Within r²SCAN, Al3GaSb2Bi2 in Fmm2 is found to have a mean atomic volume of 31 Å3/atom.

Within DFT-LDA, half-Heusler titanium nickel stannide in F-43m is found to have a mean atomic volume of 16 Å3/atom. Experimentally, it has a volume of 17.44 Å³/atom (diffraction).

BaAlGaSe4 in Ama2 (uniaxial strain ε = +1.5% along [001]) was studied in r²SCAN (remark: without LO-TO splitting), where its ω_max(Γ) equals 388 cm-1.

Ta2TiC3 in I4/mmm was studied in HSE, where its calculated VBM–CBM gap equals 0.0 eV.